Simulation summary

Compound & Symmetry & System & Method & Remark & Result & experiment \\
\hline
MnO & P42/mmc & - & PBE+U & not the ground state & electronic DOS in a window of about ±0.2 eV centered on the Fermi energy 0.414 states/eV per atom; mean Fermi speed 3.589 10⁵ m/s; DOS spin polarization near E$_F$ 22.19 %; highest spin magnetic moment among all atomic sites 4.093 Bohr magnetons & MnO (rock-salt, Fm-3m): ordered moment = 4.7 μB (for Mn) \\
Ir4GeSi3 & Pm & on the lattice of Pt4GeSi3 & GGA-PBE & - & electronic DOS in a window of about ±0.2 eV centered on the Fermi energy 0.576 states/eV per atom & - \\
TiOCl (titanium(III) oxide chloride) & - & free-standing 2D crystal & WC & - & electronic DOS in a window of about ±0.2 eV centered on the Fermi energy 0.493 states/eV per atom & - \\
PdNi3Si4 & Pm & +2.4% uniaxial strain along [001] & r2SCAN meta-GGA & - & electronic DOS in a window of about ±0.2 eV centered on the Fermi energy 0.283 states/eV per atom; energy difference ΔE with respect to the unstrained lattice 3.926 meV atom⁻¹; uniaxial stress (tension positive) 4.006 GPa & - \\
intermetallic Ti$_2$Ag & I4/mmm, No. 139 & +3% strain along [110], no Poisson relaxation & DFT-LDA & - & electronic DOS in a window of about ±0.2 eV centered on the Fermi energy 0.712 states/eV per atom; mean Fermi speed 3.341 10⁵ m/s; energy difference ΔE with respect to the unstrained lattice 7.124 meV atom⁻¹; uniaxial stress (tension positive) 4.689 GPa & - \\
intermetallic CuAl$_3$ & R-3m, No. 166 & +1% biaxial strain parallel to (11-20) & GGA-PBE & - & electronic DOS in a window of about ±0.2 eV centered on the Fermi energy 0.356 states/eV per atom; energy difference ΔE with respect to the unstrained lattice 0.999 meV atom⁻¹ & - \\
cobalt ruthenium silicide Co$_2$RuSi$_6$ & P-3m1, No. 164 & - & GGA-PBEsol & - & electronic DOS in a window of about ±0.2 eV centered on the Fermi energy 0.356 states/eV per atom & - \\
WSiC2 & Pmn21 & - & WC & - & electronic DOS in a window of about ±0.2 eV centered on the Fermi energy 0.472 states/eV per atom & - \\
Pt$_3$SSe$_5$ & P3m1, No. 156 & -1.5% uniaxial deformation along [11-20] & DFT-LDA & - & electronic DOS in a window of about ±0.2 eV centered on the Fermi energy 0.235 states/eV per atom & - \\
intermetallic Ru$_2$FeSn & Fm-3m, No. 225 & - & WC & - & electronic DOS in a window of about ±0.2 eV centered on the Fermi energy 0.588 states/eV per atom; mean Fermi speed 3.564 10⁵ m/s; DOS spin polarization near E$_F$ 58.89 %; highest spin magnetic moment among all atomic sites 3.081 Bohr magnetons & ordered moment = 3.16 μB (for Fe, at 15 K, by neutron diffraction, on a powder) \\
Ge$_2$SiC & Pmm2, No. 25 & +2% strain along [010], no Poisson relaxation & RPBE & - & electronic DOS in a window of about ±0.2 eV centered on the Fermi energy 0.221 states/eV per atom; mean Fermi speed 8.854 10⁵ m/s & - \\
hafnium vanadium selenide Hf$_2$VSe$_6$ & P-3m1, No. 164 & - & MS2 & doubtful & electronic DOS in a window of about ±0.2 eV centered on the Fermi energy 0.409 states/eV per atom & - \\
Cd$_2$AsCl & P-6m2, No. 187 & - & revTPSS & - & electronic DOS in a window of about ±0.2 eV centered on the Fermi energy 0.259 states/eV per atom; mean Fermi speed 3.693 10⁵ m/s & - \\
intermetallic Co$_2$Pd & P-3m1, No. 164 & - & GGA-PBE & - & electronic DOS in a window of about ±0.2 eV centered on the Fermi energy 0.886 states/eV per atom; mean Fermi speed 3.659 10⁵ m/s; DOS spin polarization near E$_F$ -61.88 %; highest spin magnetic moment among all atomic sites 1.843 Bohr magnetons & - \\
Mn4PtNi5 & P4/mmm & - & GGA-PBE & - & electronic DOS in a window of about ±0.2 eV centered on the Fermi energy 0.845 states/eV per atom; DOS spin polarization near E$_F$ -6.07 %; highest spin magnetic moment among all atomic sites 3.531 Bohr magnetons & - \\
palladium iridium germanide PdIrGe & P4/nmm, No. 129 & - & GGA-PBE & - & electronic DOS in a window of about ±0.2 eV centered on the Fermi energy 0.701 states/eV per atom; direction-averaged ω$_p$ 4.429 eV; intraband plasma energy for polarisation parallel to the basal plane 4.705 eV; Drude plasma energy ħω_p along the c axis 3.818 eV; directionally averaged resistivity–mean free path product 10.79 10⁻¹⁶ Ω m²; in-plane ρ$_0$ × λ (⊥ c) 9.944 10⁻¹⁶ Ω m² & - \\
intermetallic AlW$_2$Mo$_3$ & Pm, No. 6 & ε$_{biax}$ = +2% in the (100) plane, all other strains zero & TPSS & - & electronic DOS in a window of about ±0.2 eV centered on the Fermi energy 0.568 states/eV per atom & - \\
hafnium tantalum zirconium silicide HfTa$_2$ZrSi$_4$ & Pmm2, No. 25 & +2% biaxial strain parallel to (001) & MS2 & - & electronic DOS in a window of about ±0.2 eV centered on the Fermi energy 0.411 states/eV per atom & - \\
cobalt iridium silicide CoIrSi$_2$ & P4/mmm, No. 123 & - & r2SCAN meta-GGA & - & electronic DOS in a window of about ±0.2 eV centered on the Fermi energy 0.659 states/eV per atom; mean Fermi speed 3.637 10⁵ m/s & - \\
BaSrRu2O6 & P4/mmm & - & LAK & - & electronic DOS in a window of about ±0.2 eV centered on the Fermi energy 0.253 states/eV per atom; DOS spin polarization near E$_F$ -66.82 %; highest spin magnetic moment among all atomic sites 1.441 Bohr magnetons & - \\
B2 ruthenium monosilicide & - & under +1.2% shear between [001] and [110] & DFT-LDA & doubtful & electronic DOS in a window of about ±0.2 eV centered on the Fermi energy 0.130 states/eV per atom & - \\
intermetallic Ca$_7$La & P-6m2, No. 187 & -3% biaxial strain parallel to (0001) & LDA+SOC & - & electronic DOS in a window of about ±0.2 eV centered on the Fermi energy 1.542 states/eV per atom & - \\
barium ruthenium niobium oxide Ba$_2$RuNbO$_6$ & Fm-3m, No. 225 & - & revPBE & - & electronic DOS in a window of about ±0.2 eV centered on the Fermi energy 0.349 states/eV per atom; DOS spin polarization near E$_F$ -87.86 %; highest spin magnetic moment among all atomic sites 0.738 Bohr magnetons & - \\
Ni3Sn3Sb & Cm & +1% biaxial strain in the (100) plane & vdW-DF-C09 & - & electronic DOS in a window of about ±0.2 eV centered on the Fermi energy 0.447 states/eV per atom; energy difference ΔE with respect to the unstrained lattice 1.903 meV atom⁻¹; mean biaxial stress (tension positive) 1.672 GPa & - \\
intermetallic GaPb$_3$ & P6$_3$/mmc, No. 194 & +2% biaxial strain parallel to (0001) & SCAN & - & electronic DOS in a window of about ±0.2 eV centered on the Fermi energy 0.556 states/eV per atom; mean biaxial stress (tension positive) 1.456 GPa & - \\
Li & Im-3m & - & GGA-PBE & - & electronic DOS in a window of about ±0.2 eV centered on the Fermi energy 0.481 states/eV per atom; mean Fermi speed 8.348 10⁵ m/s; G$_{Hill}$ 4.45 GPa; E$_{Hill}$ 12.10 GPa; elastic tensor component C$_{11}$ 15.24 GPa; elastic tensor component C$_{12}$ 13.77 GPa & shear modulus = 4.2 GPa (β (bcc, A2)), Young's modulus = 11.7 GPa (bcc), C11 = 13.5 GPa (cubic, single crystal, 298 K, adiabatic), C12 = 11.3 GPa (single crystal, 298 K) \\
yttrium palladium indium silicide Y$_2$PdInSi$_4$ & P4/mmm, No. 123 & - & GGA-PBE & - & electronic DOS in a window of about ±0.2 eV centered on the Fermi energy 0.467 states/eV per atom & - \\
Ba2GaFeO4F2 & I4/mmm & on the lattice of Ba2ScGaO4F2 & DFT-LDA & doubtful & electronic DOS in a window of about ±0.2 eV centered on the Fermi energy 0.278 states/eV per atom; DOS spin polarization near E$_F$ -61.92 % & - \\
K3Rb3Bi2 & P-6m2 & - & GGA-PBEsol & - & electronic DOS in a window of about ±0.2 eV centered on the Fermi energy 0.060 states/eV per atom & - \\
intermetallic Ag$_5$CuSn$_2$ & Pm, No. 6 & ε$_{biax}$ = +3% in the (001) plane, all other strains zero & GGA-PBE & doubtful: the k-mesh, or the interpolation on it, may be too coarse & electronic DOS in a window of about ±0.2 eV centered on the Fermi energy 0.296 states/eV per atom & - \\
intermetallic CeZrNi$_4$ & F-43m, No. 216 & +3% strain along [111], no Poisson relaxation & DFT-LDA & - & electronic DOS in a window of about ±0.2 eV centered on the Fermi energy 1.537 states/eV per atom; energy difference ΔE with respect to the unstrained lattice 9.152 meV atom⁻¹; uniaxial stress (tension positive) 7.059 GPa & - \\
magnesium niobium oxide MgNbO$_3$ & Pm-3m, No. 221 & - & GGA-PBEsol & - & electronic DOS in a window of about ±0.2 eV centered on the Fermi energy 0.286 states/eV per atom & - \\